Within MS0, beta-germanium nitride (P6₃/m, No. 176) (shear strain of +1.2% between the [1-100] and [11-20] directions) is found to have a calculated energy gap of 2.63 eV.
Within PET-OMat-S (machine-learned potential), Al8PAs5Sb2 (R3m) (-1% biaxial strain in the (11-20) plane) is found to have a volume per atom of 24.4 Å^3/atom.
AlB2-type magnesium diboride was studied in PBEsol+SOC, where its density of states N(E) averaged over approximately EF ± 0.2 eV equals 0.232 states/eV per atom.
orthorhombic WTiSi₂ (Pmn2₁, No. 31) was studied in TPSS, where its density of states N(E) averaged over approximately EF ± 0.2 eV equals 0.448 states/eV per atom.
trigonal W₂Mo₂CrN₅ (P3m1, No. 156) (P = 15 GPa) was studied in r²SCAN, where its a-axis lattice constant equals 2.801 Å, its lattice constant c equals 27.81 Å, its ρ equals 11.98 g/cc, its nearest-neighbor distance averaged over all atoms equals 2.114 Å, its shortest N–neighbor distance in the first coordination shell equals 2.039 Å and its maximum first-shell N–neighbour separation r_max equals 2.190 Å.
Within GGA-PBEsol, tetragonal Cd₂Zn₂SeTe₃ (P-4m2, No. 115) is found to have a formation energy from the elements of -0.42 eV per atom.
Within HSE06, trigonal SrFeCr₂O₈ (P-3m1, No. 164) (uniaxially strained by +2% along [11-20]) is found to have a density of states N(E) averaged over approximately EF ± 0.4 eV of 0.148 states/eV per atom, an electron spin polarization in an energy window around EF of -100 % and a maximum atom-resolved spin moment of 4.046 μB.
Within SevenNet-l3i5 (machine-learned potential), Cs2YScO4 (P-3m1) (remark: without LO-TO splitting) is found to have a highest Γ-point phonon frequency of 492 cm-1.
cubic ScCoCuSn (F-43m, No. 216) was studied in GGA-PBEsol, where its elastic stiffness constant C44 equals 74.78 GPa, its ν (Hill average) equals 0.333, its isotropic aggregate VP equals 5.103 km/s, its aggregate shear-wave velocity VS equals 2.553 km/s and its elastic Debye temperature θD equals 345.7 K.
CsKGe2Sb2 (P3m1) was studied in PET-OMat-S (machine-learned potential), where its formation energy from the elements equals -0.24 eV per atom.
trigonal TiPd₂O₆ (P-31m, No. 162) was studied in r²SCAN, where its elastic stiffness constant C33 equals 251.1 GPa, its elastic stiffness constant C44 equals 153.7 GPa, its ν (Hill average) equals 0.289, its isotropic aggregate VP equals 7.716 km/s, its aggregate shear-wave velocity VS equals 4.200 km/s and its elastic Debye temperature θD equals 639.4 K.
tetragonal IrRhSn₄ (P4/mmm, No. 123) was studied in HSE06, where its density of states N(E) averaged over approximately EF ± 0.2 eV equals 0.286 states/eV per atom.
orthorhombic Al₂GaPAs₂ (Imm2, No. 44) (shear strain of +4.5% between the [100] and [001] directions) was studied in HSE06+D3(BJ), where its calculated energy gap equals 1.87 eV.
Within LDA, tetragonal MgSc₂Fe (P4/mmm, No. 123) (under biaxial strain of +2% in the (001) plane, other dimensions fixed) (remark: doubtful) is found to have a Fermi-surface average of vF of 3.276 10⁵ m/s.
cubic MnRu₂Zn (Fm-3m, No. 225) was studied in r²SCAN (remark: not the ground state; doubtful), where its formation energy from the elements equals -0.06 eV per atom.
Si3Ge5 (R3m) (-1.5% biaxial strain in the (0001) plane) was studied in HSE06, where its calculated energy gap equals 0.93 eV.
Within GGA-PBEsol, monoclinic Al₂InGa₅As₇Sb (Pm, No. 6) (uniaxially strained by +0.5% along [001]) is found to have a volume per atom of 24.4 Å^3/atom.
LuBiC3N6 (R3) (+2% biaxial strain in the (0001) plane, other dimensions held) was studied in GGA-PBEsol, where its reciprocal of the direction-averaged inverse hole effective mass equals 1.437 mₑ, its total energy per atom referenced to zero strain equals 4.263 meV per atom and its average of the two in-plane principal stresses (tension taken as positive) equals 2.272 GPa.
Within GGA-PBEsol, tetragonal Fe₃Rh₅ (P4/mmm, No. 123) is found to have a volume per atom of 12.6 Å^3/atom.
Within EAM (force field), tetragonal Ti₆CoCu (I4/mmm, No. 139) is found to have a volume per atom of 16.1 Å^3/atom.
In the lab, unstrained LiBGeO4 (I-4) shows a volume of 9.99 Å³/atom (diffraction). tetragonal LiBGeO₄ (I-4, No. 82) (-0.5% biaxial strain parallel to (110)) was studied in PET-MAD-S 1.6 (machine-learned potential), where its volume per atom equals 9.9 Å^3/atom.
Within HSE06, monoclinic Ir₂AuCu₂₁ (P2/m, No. 10) is found to have a calculated energy gap of 0.00 eV.
Within GGA-PBEsol, Nb₂CSb MAX phase (P6₃/mmc, No. 194) is found to have a density of states N(E) averaged over approximately EF ± 0.2 eV of 0.559 states/eV per atom, a shear modulus (VRH average) of 81.21 GPa, a polycrystalline Young's modulus (Hill) of 213.2 GPa, an elastic stiffness constant C11 of 267.3 GPa, an elastic stiffness constant C12 of 132.2 GPa and an elastic stiffness constant C13 of 157.1 GPa.
Within PBEsol+DMFT, tetragonal FeMnAl₂ (P4/mmm, No. 123) is found to have a highest long-lived on-site d-electron moment in the paramagnetic (PM) phase of 2.265 μB and a maximum equal-time d-shell moment of 2.750 μB.
Within GGA-PBEsol, tetragonal MnFe₅Cd₄ (P4/mmm, No. 123) (same cell size and shape as MnFe₅Ga₄) is found to have a nearest-neighbor distance averaged over all atoms of 2.425 Å and an average Cd-site bond length (first coordination sphere) of 2.590 Å.
rhombohedral Ca₄NiSe₅ (R-3m, No. 166) was studied in r²SCAN, where its net magnetic moment μ equals 0.20 μB/atom.
Within GGA-PBEsol, cubic perovskite lead metastannate is found to have a me* of 0.25 mₑ.
Within GGA-PBEsol, rhombohedral TiV₂CrC₄ (R3m, No. 160) is found to have a volume per atom of 8.8 Å^3/atom.
Within MACE-MPA-0 (machine-learned potential), HfTi7N8O4 (Imm2) is found to have a B0 of 145 GPa.
Within r²SCAN, monoclinic PdNi₇Si₈ (Cm, No. 8) (+1% biaxial strain parallel to (010)) is found to have a density of states N(E) averaged over approximately EF ± 0.4 eV of 0.283 states/eV per atom, a total energy per atom referenced to zero strain of 1.240 meV per atom and an average of the two in-plane principal stresses (tension taken as positive) of 1.197 GPa.
Within GGA-PBEsol, rhombohedral Rb₂K₂HgP₂ (R-3m, No. 166) is found to have a reciprocal of the direction-averaged inverse hole effective mass of 1.876 mₑ, a shear modulus (VRH average) of 8.29 GPa, a polycrystalline Young's modulus (Hill) of 21.32 GPa, an elastic stiffness constant C11 of 29.18 GPa and an elastic stiffness constant C12 of 11.15 GPa.
Within BEEF-vdW, A15 V₃Sn (uniaxially strained by -1.2% along [111]) is found to have a density of states N(E) averaged over approximately EF ± 0.2 eV of 1.634 states/eV per atom, a total energy per atom referenced to zero strain of -0.129 meV per atom and a uniaxial normal stress (compression negative) of 0.047 GPa.